Relaxed structures from a DFT study of wurtzite CdS (P63mc) with Ga on 1.39% of the Cd sites (2.8×10²⁰ cm⁻³); periodic array of neutral dopants, at the undoped r2SCAN+rVV10 lattice

They can include metastable forms, forms that only their symmetry keeps from distorting, and reference structures, such as a clean host or a free molecule. Many lattices were held, and may come from another functional.

A doped cell (71 Cd, 1 Ga and 72 S atoms), relaxed in r2SCAN on the undoped crystal's lattice:
144
Lattice="0 14.3539 0 -12.4308 7.1769 0 0 0 20.2083" pbc="T T T"
Cd -4.141 2.392 0.006
Cd -10.36 5.983 0.006
Cd -2.07 5.979 0.006
Cd -8.289 9.569 0.006
Cd -10.36 13.156 0.006
Cd -2.071 13.16 0.006
S 0 2.392 2.498
S -6.216 5.981 2.528
S -4.144 9.569 2.539
S 0 9.568 2.528
S -6.215 13.158 2.528
S -8.287 16.746 2.539
S -4.129 2.383 2.557
S -10.358 5.998 2.557
S -2.056 5.973 2.557
S -8.302 9.56 2.557
S -10.375 13.15 2.557
S -2.073 13.175 2.557
Cd -4.148 4.787 3.344
Cd -8.283 11.964 3.344
Cd 0 11.957 3.344
Cd -2.045 1.212 3.362
Cd -8.283 4.785 3.361
Cd 0 4.753 3.362
Cd -10.386 8.389 3.362
Cd -6.214 8.369 3.361
Cd -2.069 8.376 3.361
Cd -4.148 11.962 3.361
Cd -6.217 15.546 3.361
Cd -10.361 15.553 3.361
S -8.317 4.81 5.904
S -4.154 4.79 5.887
S -2.065 8.335 5.904
S -6.252 8.386 5.904
S 0 11.95 5.887
S -8.277 11.967 5.887
S -4.114 11.987 5.904
S -10.366 15.512 5.904
S -6.179 15.563 5.904
S -1.895 1.298 5.966
S 0 4.58 5.966
S -10.536 8.475 5.966
Cd -4.121 2.419 6.741
Ga 0 2.392 6.731
Cd -2.083 5.948 6.741
Cd -6.227 5.987 6.734
Cd -8.31 9.596 6.741
Cd -4.144 9.569 6.717
Cd 0 9.556 6.734
Cd -10.347 13.125 6.741
Cd -6.204 13.164 6.734
Cd -2.037 13.164 6.741
Cd -8.287 16.746 6.717
Cd -10.394 20.341 6.741
S 0 2.392 9.052
S -4.141 2.399 9.266
S -6.22 5.983 9.266
S -2.076 5.975 9.266
S -8.29 9.576 9.266
S -4.144 9.569 9.256
S 0 9.564 9.266
S -10.355 13.152 9.266
S -6.211 13.16 9.266
S -2.065 13.157 9.266
S -8.287 16.746 9.256
S -10.366 20.334 9.266
Cd -4.155 4.791 10.113
Cd 0 4.789 10.067
Cd -10.355 8.371 10.067
Cd -6.211 8.374 10.103
Cd -2.075 8.377 10.103
Cd 0 11.948 10.113
Cd -8.276 11.968 10.113
Cd -4.145 11.957 10.103
Cd -2.075 15.548 10.067
Cd -10.356 15.553 10.103
Cd -6.22 15.551 10.103
Cd -8.286 19.134 10.103
S -2.054 1.206 12.595
S -8.289 4.787 12.636
S -4.146 4.786 12.641
S 0 4.764 12.595
S -10.377 8.383 12.595
S -6.218 8.374 12.636
S -2.071 8.37 12.636
S -8.285 11.963 12.641
S -4.141 11.963 12.636
S 0 11.959 12.641
S -10.36 15.547 12.636
S -6.213 15.551 12.636
Cd -4.134 2.389 13.459
Cd 0 2.392 13.488
Cd -10.361 5.991 13.459
Cd -6.219 5.983 13.477
Cd -2.064 5.974 13.459
Cd -8.297 9.565 13.459
Cd -4.144 9.569 13.472
Cd 0 9.565 13.477
Cd -10.367 13.151 13.459
Cd -6.212 13.16 13.477
Cd -2.07 13.168 13.459
Cd -8.287 16.746 13.472
S -4.141 2.392 15.996
S 0 2.392 16.014
S -10.36 5.983 15.996
S -6.214 5.98 16.013
S -2.07 5.979 15.996
S -8.29 9.569 15.996
S -4.144 9.569 16.009
S 0 9.57 16.013
S -10.361 13.156 15.996
S -6.216 13.157 16.013
S -2.071 13.16 15.996
S -8.287 16.746 16.009
Cd -8.291 4.786 16.836
Cd -4.139 4.782 16.837
Cd 0 4.792 16.834
Cd -10.353 8.37 16.834
Cd -6.218 8.376 16.836
Cd -2.073 8.369 16.836
Cd -8.292 11.959 16.837
Cd -4.14 11.963 16.836
Cd 0 11.967 16.837
Cd -10.358 15.546 16.836
Cd -2.078 15.547 16.834
Cd -6.212 15.553 16.836
S -4.14 4.782 19.381
S 0 4.792 19.373
S -10.353 8.369 19.373
S -6.219 8.378 19.378
S -2.074 8.367 19.378
S -8.291 11.959 19.381
S -4.137 11.963 19.378
S 0 11.966 19.381
S -10.357 15.544 19.378
S -2.078 15.546 19.373
S -6.212 15.555 19.378
S -8.293 19.139 19.378
Cd 0 2.392 20.155
Cd -6.217 5.982 20.192
Cd -4.144 9.569 20.202
Cd 0 9.568 20.192
Cd -6.214 13.159 20.192
Cd -8.287 16.746 20.202
